{"formula": "chromium disulfide (CrS2)", "sg": "Fd-3m", "case": "+3% isotropic strain within the (001) plane", "xc": "PBEsol", "crystal density [g/cm³]": 3.738, "mean nearest-neighbour distance [Å]": 2.311, "shortest S–neighbor distance in the first coordination shell [Å]": 2.311, "distance from sulfur to the furthest atom in its first coordination sphere [Å]": 2.336, "relative change in the (001) interplanar spacing [%]": -3.260}
{"formula": "NaBe2BO3F2", "sg": "R32", "xc": "PBE", "crystal density [g/cm³]": 2.284, "mean nearest-neighbour distance [Å]": 1.593, "unit-cell parameter a [Å]": 4.428, "mean distance between the sodium site and the 6 closest atoms [Å]": 2.685}
{"formula": "InBNAs", "sg": "P3m1", "xc": "rev-vdW-DF2", "remark": "doubtful: the cell's symmetry or starting geometry may have kept it from a lower structure", "crystal density [g/cm³]": 6.325, "mean nearest-neighbour distance [Å]": 2.098, "unit-cell parameter a [Å]": 3.255, "c lattice constant [Å]": 18.41, "average first-shell bond length around the In site [Å]": 2.283}
{"formula": "ordered PbZr0.5Hf0.5O3", "sg": "R3m", "xc": "PBE", "crystal density [g/cm³]": 8.735, "mean nearest-neighbour distance [Å]": 2.126, "unit-cell parameter a [Å]": 5.906, "c lattice constant [Å]": 14.73, "mean distance between the hafnium site and the 6 closest atoms [Å]": 2.102}
{"formula": "HfZrSiO6", "sg": "P3m1", "xc": "PBE", "crystal density [g/cm³]": 7.188, "mean nearest-neighbour distance [Å]": 2.001, "unit-cell parameter a [Å]": 3.585, "c lattice constant [Å]": 8.172, "mean distance between the silicon site and the 8 closest atoms [Å]": 2.036}
{"formula": "ordered Sc1.5Al0.5YN3", "sg": "P3m1", "xc": "PBE", "crystal density [g/cm³]": 4.042, "mean nearest-neighbour distance [Å]": 2.112, "unit-cell parameter a [Å]": 3.778, "c lattice constant [Å]": 14.08, "mean distance between the yttrium site and the 4 closest atoms [Å]": 2.241}
{"formula": "HfTiGe2O8", "sg": "I-4", "xc": "PBE", "crystal density [g/cm³]": 6.752, "mean nearest-neighbour distance [Å]": 1.851, "unit-cell parameter a [Å]": 4.832, "c lattice constant [Å]": 10.53, "mean distance between the titanium site and the 8 closest atoms [Å]": 2.139}
{"formula": "Mn2AlP (manganese aluminum phosphide)", "sg": "P21", "xc": "PBE", "crystal density [g/cm³]": 5.855, "mean nearest-neighbour distance [Å]": 2.274, "unit-cell parameter a [Å]": 4.533, "b [Å]": 4.564, "c lattice constant [Å]": 4.611, "β (conventional cell) [°]": 93.62}
{"formula": "WSSe", "sg": "P3m1", "xc": "PBE+D3(BJ)", "crystal density [g/cm³]": 8.780, "mean nearest-neighbour distance [Å]": 2.462, "unit-cell parameter a [Å]": 3.215, "c lattice constant [Å]": 24.92, "mean distance between the tungsten site and the 6 closest atoms [Å]": 2.472}
{"formula": "Cu-Co compound CuCo2", "sg": "P-6m2", "xc": "PBE", "crystal density [g/cm³]": 8.920, "mean nearest-neighbour distance [Å]": 2.463, "unit-cell parameter a [Å]": 2.503, "c lattice constant [Å]": 24.90, "mean distance between the copper site and the 12 closest atoms [Å]": 2.539}
{"formula": "L10 iron palladium", "case": "opposite spins on successive (100) layers", "xc": "PBEsol", "crystal density [g/cm³]": 10.24, "mean nearest-neighbour distance [Å]": 2.630}
{"formula": "Ga2NSb", "sg": "P3m1", "xc": "PBEsol", "crystal density [g/cm³]": 6.351, "mean nearest-neighbour distance [Å]": 2.272, "unit-cell parameter a [Å]": 3.146, "c lattice constant [Å]": 16.79, "mean distance between the antimony site and the 4 closest atoms [Å]": 3.057}
{"formula": "zinc selenide (ZnSe)", "xc": "PBEsol", "crystal density [g/cm³]": 5.370, "mean nearest-neighbour distance [Å]": 2.438, "unit-cell parameter a [Å]": 5.631, "mean distance between the selenium site and the 4 closest atoms [Å]": 2.438, "experiment": "density = 5.264 g/cm³ (sphalerite), a = 5.65 Å (zinc blende)"}
{"formula": "RuSn2", "sg": "P42/mnm", "xc": "PBE", "crystal density [g/cm³]": 7.695, "mean nearest-neighbour distance [Å]": 2.623, "unit-cell parameter a [Å]": 6.631, "c lattice constant [Å]": 3.322, "mean distance between the tin site and the 6 closest atoms [Å]": 3.050}
{"formula": "SnPbZr2O6 (tin lead zirconium oxide)", "sg": "Pmm2", "xc": "PBE", "crystal density [g/cm³]": 6.747, "mean nearest-neighbour distance [Å]": 2.127, "unit-cell parameter a [Å]": 4.126, "b [Å]": 8.296, "c lattice constant [Å]": 4.346}
{"formula": "matlockite-type SrFI", "xc": "PBE", "crystal density [g/cm³]": 4.310, "mean nearest-neighbour distance [Å]": 2.832, "unit-cell parameter a [Å]": 4.254, "mean distance between the iodine site and the 13 closest atoms [Å]": 3.847, "experiment": "a = 4.253 Å"}